Computed values

gaspéite (nickel(II) carbonate) / r2SCAN+U / largest atomic magnetic moment 1.72 Bohr magnetons / magnetization 0.00 T / energy of the lowest non-ferromagnetic order relative to the ferromagnetic state -4 meV per magnetic atom [observed: ordered moment = 1.9 μB (for Ni, at 4.5 K, by neutron diffraction, on a powder)]
cerium monosilicide (P4/mmm) / r2SCAN meta-GGA / largest atomic magnetic moment 0.83 Bohr magnetons / magnetization 0.00 T / absolute value of the spin polarization at E_F 0.0 % / energy of the lowest non-ferromagnetic order relative to the ferromagnetic state -28.7 meV per magnetic atom [observed: CeSi (orthorhombic FeB-type, Pnma): saturation moment per atom = 0.875 μB (single crystal)]
NaNi3CoO5 (P2/m) / r2SCAN meta-GGA / largest atomic magnetic moment 1.59 Bohr magnetons / magnetization 0.00 T / energy of the lowest non-ferromagnetic order relative to the ferromagnetic state -108 meV per magnetic atom
Y2In (P6_3/mmc) / DFT (PBE) / largest atomic magnetic moment 0.16 Bohr magnetons / magnetization 0.06 T / absolute value of the spin polarization at E_F 38 % / energy of the lowest non-ferromagnetic order relative to the ferromagnetic state 2.1 meV per magnetic atom
Gd2Cu7 (Cmcm) / DFT (PBE) / largest atomic magnetic moment 7.01 Bohr magnetons / magnetization 0.00 T / absolute value of the spin polarization at E_F 0.0 % / energy of the lowest non-ferromagnetic order relative to the ferromagnetic state -5 meV per magnetic atom
LiV2I6 (Fdd2) / r2SCAN+rVV10 / largest atomic magnetic moment 2.37 Bohr magnetons / magnetization 0.20 T / absolute value of the spin polarization at E_F 100 % / energy of the lowest non-ferromagnetic order relative to the ferromagnetic state 8.9 meV per magnetic atom
Np3Ir3Ga8 (C2/m) / r2SCAN meta-GGA / largest atomic magnetic moment 3.79 Bohr magnetons / magnetization 0.00 T / absolute value of the spin polarization at E_F 0.0 % / energy of the lowest non-ferromagnetic order relative to the ferromagnetic state -6 meV per magnetic atom
Na2BiRuO6 (R-3) / r2SCAN meta-GGA / largest atomic magnetic moment 1.40 Bohr magnetons / magnetization 0.00 T
Gd2CO (I4_1/amd) / r2SCAN meta-GGA / largest atomic magnetic moment 6.93 Bohr magnetons / magnetization 2.56 T / absolute value of the spin polarization at E_F 74 % / energy of the lowest non-ferromagnetic order relative to the ferromagnetic state 4.1 meV per magnetic atom
copper(II) oxide (P4_2/mmc) / r2SCAN meta-GGA / largest atomic magnetic moment 0.57 Bohr magnetons / magnetization 0.00 T / energy of the lowest non-ferromagnetic order relative to the ferromagnetic state -40 meV per magnetic atom [observed: CuO (C2/c): ordered moment = 0.6 μB (for Cu, approximate)]
NiGaO(AsO4) (C2/c) / r2SCAN meta-GGA / largest atomic magnetic moment 1.65 Bohr magnetons / magnetization 0.00 T / energy of the lowest non-ferromagnetic order relative to the ferromagnetic state -1 meV per magnetic atom
FeSnSe2 (P4/nmm) / DFT (PBE) / largest atomic magnetic moment 2.69 Bohr magnetons / magnetization 0.00 T / absolute value of the spin polarization at E_F 0.0 % / energy of the lowest non-ferromagnetic order relative to the ferromagnetic state -315 meV per magnetic atom
CaFe2Br6 (Pnnm) / r2SCAN+U+rVV10 / largest atomic magnetic moment 3.64 Bohr magnetons / magnetization 0.00 T / energy of the lowest non-ferromagnetic order relative to the ferromagnetic state -18.3 meV per magnetic atom
Sr4FeO5 (Pmmm) / r2SCAN+U / largest atomic magnetic moment 3.30 Bohr magnetons / magnetization 0.00 T / energy of the lowest non-ferromagnetic order relative to the ferromagnetic state -116 meV per magnetic atom
Ba8LaFe (P-3m1) / DFT (PBEsol) / largest atomic magnetic moment 1.26 Bohr magnetons / absolute value of the spin polarization at E_F 1 %
NaCoF3 (R3c) / r2SCAN+U / largest atomic magnetic moment 2.63 Bohr magnetons / magnetization 0.00 T / energy of the lowest non-ferromagnetic order relative to the ferromagnetic state -28 meV per magnetic atom [observed: NaCoF3 (Pnma): ordered moment = 3.4 μB (for Co, 4.2 K)]
La2O2Br (I4/mmm) / r2SCAN+D3 / largest atomic magnetic moment 0.11 Bohr magnetons
LiNi4O5 (I4/m) / r2SCAN+U / largest atomic magnetic moment 1.56 Bohr magnetons / magnetization 0.00 T / absolute value of the spin polarization at E_F 0.0 % / energy of the lowest non-ferromagnetic order relative to the ferromagnetic state -26 meV per magnetic atom
tetragonal Sr2FeOsO6 / r2SCAN meta-GGA / largest atomic magnetic moment 3.82 Bohr magnetons / magnetization 0.00 T / energy of the lowest non-ferromagnetic order relative to the ferromagnetic state -161 meV per magnetic atom
ordered UAs0.5P0.5 (R-3m) / DFT (PBE) / largest atomic magnetic moment 1.86 Bohr magnetons / magnetization 0.00 T / absolute value of the spin polarization at E_F 0.0 % / energy of the lowest non-ferromagnetic order relative to the ferromagnetic state -16 meV per magnetic atom
CeYNi4 (F-43m) / r2SCAN meta-GGA / largest atomic magnetic moment 0.47 Bohr magnetons / magnetization 0.07 T / absolute value of the spin polarization at E_F 63 % / energy of the lowest non-ferromagnetic order relative to the ferromagnetic state 8 meV per magnetic atom
RuTcBr6 (P-31m) / r2SCAN+rVV10 / largest atomic magnetic moment 1.92 Bohr magnetons / magnetization 0.00 T / energy of the lowest non-ferromagnetic order relative to the ferromagnetic state -52 meV per magnetic atom
VTcBr2Cl4 (Cm) / r2SCAN+U+rVV10 / largest atomic magnetic moment 2.12 Bohr magnetons / magnetization 0.00 T / energy of the lowest non-ferromagnetic order relative to the ferromagnetic state -116 meV per magnetic atom
CoO (P42/mmc) / r2SCAN+U / largest atomic magnetic moment 2.50 Bohr magnetons / magnetization 0.00 T / energy of the lowest non-ferromagnetic order relative to the ferromagnetic state -71 meV per magnetic atom [observed: CoO (rock salt, Fm-3m): ordered moment = 3.7 μB (for Co)]